According to r2SCAN+rVV10, SnGeCl4 (Amm2) has a density of 2.72 g cm⁻³, an energy relative to the most stable decomposition products of 166 meV per atom and a cohesive energy of the solid of 3.05 eV/atom.
At the r2SCAN, Reuss's bound at 300 K level, trigonal NaLi2Br3 (P-3m1) shows a bulk modulus in the Reuss approximation at T = 300 K from the r2SCAN meta-GGA of 21 GPa.
According to DD-RSH-CAM with spin-orbit coupling, monoclinic TlPaOCl4 (C2/m) has a theoretical band-gap energy of 5.53 eV.
At the r²SCAN level, orthorhombic CaPdSn (Pnma) shows a volume per atom of 22.6 Å^3/atom.
At the r2SCAN+rVV10 level, monoclinic Cs3BP2 (P2_1/c) (spin-unpolarized) shows a volume per atom of 37.7 Å^3/atom. Experimentally, Cs3BP2 (C2/c) has a volume of 36.78 Å³/atom (diffraction).
At the r²SCAN level, rhombohedral Ca6HgSI6Br6 (R-3) shows a heat of formation of -1.85 eV/atom.
According to r2SCAN+rVV10, monoclinic MgSiO2(OH)2 (P2_1/c) has a net magnetization of 0.00 μB per atom.
According to r2SCAN+rVV10, tetragonal MgBeCl4 (I-4) has a volume per atom of 23.5 Å^3/atom.
At the r²SCAN level, cubic Sr2IrH6 (Fm-3m) shows a volume per atom of 12.3 Å^3/atom.
According to r²SCAN, trigonal Li5Pt3Sb3 (P3m1) has a bandwidth of hyperbolic dispersion of 0.44 eV, a chroma C* of 14, a CIE 1976 lightness (L*) of 69, a CIELAB a* of 11, a b* component in CIE L*a*b* color space of 9 and a lowest principal plasma energy of 0.63 eV.
According to r2SCAN+rVV10, cubic Nb6PdPt (Pm-3) has a volume-normalized absorption cross-section of a small spherical particle in water, averaged over λ = 700–1350 nm of 2.7 μm² per μm³ and a volume-normalized absorption cross-section of a small spherical particle in water, averaged over λ = 400–700 nm of 9.4 μm² per μm³.
At the r²SCAN level, monoclinic Zn2H2(BF4)F (Cm) shows a volume per atom of 12.0 Å^3/atom.
According to r²SCAN, cubic K2RhGaH6 (Fm-3m) has a heat of formation of -0.24 eV/atom.
According to DD-RSH-CAM with spin-orbit coupling, monoclinic Ge2P2S6 (Pc) has a theoretical band-gap energy of 3.20 eV.
At the HSE06 with spin-orbit coupling level, monoclinic Zr3Po3Cl14 (P2) shows a HSE06 spin-splitting energy ΔE at the CBM of 262 meV, a coefficient of the k-linear term in the conduction-band-edge spin splitting calculated with HSE06 of 2.00 eV Å, a relative weight of the Rashba component in the HSE06 conduction-band-edge spin texture of 0.0 %, a proportion of conduction band edge spin polarization along one axis, HSE06 hybrid functional of 100 %, an overall single-axis fraction of the CBM spin texture (HSE06) of 100 % and a valley splitting Δ_v of the valence band edge at the HSE06 level of 0.000 meV.
At the HSE06 level, monoclinic CdAsS3 (C2/m) shows a theoretical E_g^dir of 2.89 eV.
According to r²SCAN, K2TaNbO6 (R3m) (remark: without LO-TO splitting) has an ω_max(Γ) of 914 cm-1.
At the Boltzmann equation in r2SCAN level, trigonal Sm2CF2 (P-3m1) (temperature: 300) shows a Tr(κ_L)/3 (r2SCAN, T = 300 K) of 5.9 W/(m·K), a lowest principal lattice thermal conductivity at 300 K from the phonon Boltzmann equation with r2SCAN force constants of 4.99 W/(m·K), a κ_ph anisotropy ratio (max/min, 300 K, r2SCAN-BTE) of 1.27, an average frequency-normalised phonon broadening at 300 K at the r2SCAN level of 2.8 % and a relative coherence contribution to the lattice thermal conductivity at 300 K (BTE, r2SCAN) of 4 %.
According to r2SCAN with independent particles and HSE06's gap, where absorption reaches 1 per μm, MgTe2O5 (Pbcn) (remark: 0.49 eV above the gap) has an E(α = 1 μm⁻¹) of 3.86 eV.
At the HSE06 level, monoclinic Na2PtO3 (C2/m) shows a theoretical band-gap energy of 3.17 eV.
According to r2SCAN, for one domain at 0 K, monoclinic Sr3CdZn5O9 (Cc) has an absolute value of the piezoelectric charge constant d_33 along the c axis of 23.5 pC/N.
At the r²SCAN level, rhombohedral LiTl2ScCl6 (R-3) shows a density of 4.44 g cm⁻³, an energy relative to the most stable decomposition products of -8 meV per atom and a cohesive energy of the solid of 3.66 eV/atom. In experiments on LiTl2ScCl6 (phase not stated), the density is 4.43 g/cm³ (single crystal, undoped).
According to r²SCAN, orthorhombic BiMg2O2(PO4) (Pnma) has a density of 5.20 g cm⁻³, an energy relative to the most stable decomposition products of -6 meV per atom and a cohesive energy of the solid of 5.11 eV/atom.
At the HSE06 level, monoclinic CsSbO2 (C2/c) shows a volume per atom of 24.8 Å^3/atom.
According to r2SCAN+D4, S4N4 (I-4m2) has a heat of formation of 0.59 eV/atom. In experiments on S4N4 (phase not stated), the formation enthalpy is 460 kJ/mol (relative to amorphous sulphur and N2 gas, decomposition calorimetry).
At the r2SCAN+rVV10, at 0 K, by one route level, monoclinic lanthanum diarsenide (LaAs2) (Cc) shows a spontaneous polarization of 30.4 μC cm⁻².
At the anisotropic Eliashberg theory in r2SCAN level, LiPdH (P4/mmm) shows a superconducting transition temperature from anisotropic Eliashberg theory with the r2SCAN functional of 12.2 K.
At the r2SCAN+rVV10 level, BaTeCl6 (R-3) shows a frequency of the highest optical mode at q = 0 neglecting LO–TO splitting of 290 cm-1, a position of the strongest Raman peak between 120 and 400 cm⁻¹ of 150 cm-1, a Raman scattering efficiency of the strongest peak in the 120–400 cm⁻¹ range of 669.0 10⁻⁹ per cm and steradian, a total Raman dS/dΩ (non-LO modes, 120–400 cm⁻¹) of 1893.8 10⁻⁹ per cm and steradian and an area of the most intense Raman band in the 120–400 cm⁻¹ range as a percentage of the full-spectrum area of 33 %.
According to r2SCAN+rVV10, trigonal Pt3In5Bi (P3m1) has a volume per atom of 22.3 Å^3/atom.
According to r²SCAN, cubic LuRh3H8 (Pm-3m) has a volume per atom of 7.5 Å^3/atom.
At the r²SCAN level, cubic sodium yttrium sulfide (NaYS2) (Fd-3m) shows a heat of formation of -2.14 eV/atom.
According to r2SCAN+rVV10, La2RhBi4 (P-4m2) has a heat of formation of -0.77 eV/atom.